Computed values

HgCd7Zn8Se8S8 (space group P1)
functional: G0W0 with spin-orbit coupling
calculated VBM–CBM gap: 1.67 eV

BiScO4 (space group Cmmm)
functional: DD-r²SCANH with spin-orbit coupling
calculated VBM–CBM gap: 2.25 eV

Sr4Zr3O10 (space group Pbca)
functional: HSE06 hybrid DFT
calculated VBM–CBM gap: 5.30 eV

niobium monoxide (NbO) (space group Pm-3m)
functional: r2SCAN meta-GGA
calculated VBM–CBM gap: 0.00 eV
observed: band gap 0 eV (a metal, no gap)

KGaSb4 (space group Pnma)
functional: HSE06 hybrid DFT
calculated VBM–CBM gap: 0.80 eV

CsNaS3 (space group Cmc21)
functional: HSE06 hybrid DFT
calculated VBM–CBM gap: 2.52 eV

C5N6 (space group P3221)
functional: HSE06 hybrid DFT
calculated VBM–CBM gap: 3.67 eV

LuBi23Ge2O40 (space group P1)
functional: r²SCANh
calculated VBM–CBM gap: 3.66 eV

ordered CdTe0.25S0.75 (space group R3m)
functional: HSE06 hybrid DFT
calculated VBM–CBM gap: 0.67 eV

Sr2PtTiO6 (space group I4/m)
functional: HSE06 hybrid DFT
calculated VBM–CBM gap: 2.64 eV

Gd2W4O15 (space group P-1)
functional: HSE06 hybrid DFT
calculated VBM–CBM gap: 4.61 eV

Mg7HgZn56O64 (space group Cm)
functional: HSE06 hybrid DFT
calculated VBM–CBM gap: 2.64 eV

Rb2MgCl4 (space group I4/mmm)
functional: evGW0
calculated VBM–CBM gap: 8.58 eV

promethium(III) bromide (PmBr3) (space group P6_3/mmc)
functional: HSE06 hybrid DFT
remark: 4f levels left out
calculated VBM–CBM gap: 3.52 eV

Mg3Hg12NiSe16 (space group Fmm2)
functional: r²SCAN+rVV10
calculated VBM–CBM gap: 0.00 eV

Sc2(SeO3)3 (space group P63/m)
functional: HSE06 hybrid DFT
calculated VBM–CBM gap: 5.72 eV

alpha-SrCN2 (space group Pnma)
functional: HSE06 hybrid DFT
calculated VBM–CBM gap: 4.90 eV

Sn5Nb3O12F (space group P6_3/m)
functional: r2SCAN meta-GGA
calculated VBM–CBM gap: 2.87 eV

Cu2InAlSe4 (space group I-4)
functional: HSE06 hybrid DFT
calculated VBM–CBM gap: 1.50 eV

PbSb4Te7 (space group P-3m1)
functional: HSE06 hybrid DFT
calculated VBM–CBM gap: 0.35 eV

Ba24Sr11VO36 (space group P1)
functional: r2SCAN meta-GGA
calculated VBM–CBM gap: 0.33 eV

MnInSi (space group I4/mmm)
functional: HSE06 hybrid DFT
calculated VBM–CBM gap: 0.00 eV

PbCdTe2 (space group R-3m)
functional: HSE06 hybrid DFT
calculated VBM–CBM gap: 0.15 eV

CuZn2GaTe4 (space group I-4)
functional: HSE06 hybrid DFT
calculated VBM–CBM gap: 1.48 eV